DFT results

[PBEsol] zinc-blende GaN (F-43m): calculated density = 6.116 g cm⁻³, mean NN distance = 1.947 angstrom, cell length a = 4.497 angstrom, average nearest-neighbor distance at the 4-coordinate N site = 1.947 angstrom [observed: density 6.095 g/cm³ (zincblende), a = 4.5 Å (cubic)]
[PBEsol] N3TiVZr (I4mm): calculated density = 6.388 g cm⁻³, mean NN distance = 2.054 angstrom, cell length a = 3.052 angstrom, lattice parameter c = 12.95 angstrom, average nearest-neighbor distance at the 6-coordinate V site = 2.155 angstrom
[PBEsol] Ag4Bi3Mg4Sb (P-43m): calculated density = 7.409 g cm⁻³, mean NN distance = 2.834 angstrom, cell length a = 6.591 angstrom, mean separation ⟨d⟩ between antimony and its 4 closest neighbors = 2.792 angstrom, mean separation ⟨d⟩ between bismuth and its 4 closest neighbors = 2.875 angstrom
[PBEsol] Ca3NSi (Pm-3m): calculated density = 2.526 g cm⁻³, mean NN distance = 2.568 angstrom, cell length a = 4.743 angstrom, average nearest-neighbor distance at the 12-coordinate Si site = 3.354 angstrom
[PBEsol] CuGeP2 (I-42d): calculated density = 4.473 g cm⁻³, mean NN distance = 2.260 angstrom, cell length a = 5.297 angstrom, lattice parameter c = 10.49 angstrom, average nearest-neighbor distance at the 4-coordinate Cu site = 2.234 angstrom
[PBEsol] MgZnO2 (P4/mmm): calculated density = 5.292 g cm⁻³, mean NN distance = 2.118 angstrom, mean separation ⟨d⟩ between magnesium and its 6 closest neighbors = 2.121 angstrom, mean separation ⟨d⟩ between zinc and its 6 closest neighbors = 2.121 angstrom
[PBEsol] InP, under biaxial strain of -1.5% in the (001) plane: calculated density = 4.832 g cm⁻³, mean NN distance = 2.535 angstrom, shortest center-to-vertex distance in the In coordination polyhedron = 2.535 angstrom, d_max from In to its first coordination shell = 2.535 angstrom, strain perpendicular to the (001) plane = 1.652 % [observed: unstrained InP (zincblende, F-43m): density 4.8 g/cm³]
[PBEsol] Hf3ScN4 (Pm-3m): calculated density = 11.75 g cm⁻³, mean NN distance = 2.240 angstrom, cell length a = 4.481 angstrom, mean separation ⟨d⟩ between hafnium and its 6 closest neighbors = 2.240 angstrom, mean separation ⟨d⟩ between scandium and its 6 closest neighbors = 2.240 angstrom
[PBEsol] NbRuSb half-Heusler: calculated density = 9.141 g cm⁻³, mean NN distance = 2.651 angstrom, cell length a = 6.122 angstrom, average nearest-neighbor distance at the 4-coordinate Nb site = 2.651 angstrom [observed: a = 6.137 Å (experimental value quoted from Evers et al.)]
[PBEsol] CsK2La3S6 (C2/m): calculated density = 3.838 g cm⁻³, mean NN distance = 2.972 angstrom, cell length a = 7.387 angstrom, lattice constant b = 12.79 angstrom, lattice parameter c = 7.904 angstrom, lattice parameter β (conventional cell) = 108.2 deg
[PBEsol] CNRuTi (P4/mmm): calculated density = 7.526 g cm⁻³, mean NN distance = 2.063 angstrom, cell length a = 3.059 angstrom, lattice parameter c = 4.126 angstrom, average nearest-neighbor distance at the 6-coordinate Ru site = 2.130 angstrom
[PBEsol] B2MgO6Sn (R-3): calculated density = 4.499 g cm⁻³, mean NN distance = 1.524 angstrom, cell length a = 4.729 angstrom, lattice parameter c = 14.90 angstrom, average nearest-neighbor distance at the 6-coordinate Mg site = 2.104 angstrom [observed: a = 4.707, c = 14.93 Å (diffraction)]
[PBEsol] β-AlLi (Fd-3m): calculated density = 1.785 g cm⁻³, mean NN distance = 2.737 angstrom, cell length a = 6.320 angstrom, average nearest-neighbor distance at the 8-coordinate Al site = 2.737 angstrom [observed: density 1.725 g/cm³ (δ, cubic), a = 6.36 Å]
[PBEsol] LiPbPd2 (Fm-3m): calculated density = 10.92 g cm⁻³, mean NN distance = 2.763 angstrom, cell length a = 6.381 angstrom, average nearest-neighbor distance at the 8-coordinate Pb site = 2.763 angstrom [observed: a = 6.38 Å (cubic, X-ray diffraction)]
[PBEsol] NbV (Pm-3m): calculated density = 7.821 g cm⁻³, mean NN distance = 2.707 angstrom, mean separation ⟨d⟩ between vanadium and its 8 closest neighbors = 2.707 angstrom, mean separation ⟨d⟩ between niobium and its 8 closest neighbors = 2.707 angstrom
[r2SCAN] TaSi2C3 (P3m1): calculated density = 6.500 g cm⁻³, mean NN distance = 1.931 angstrom, cell length a = 3.164 angstrom, lattice parameter c = 8.051 angstrom, average nearest-neighbor distance at the 4-coordinate Ta site = 2.071 angstrom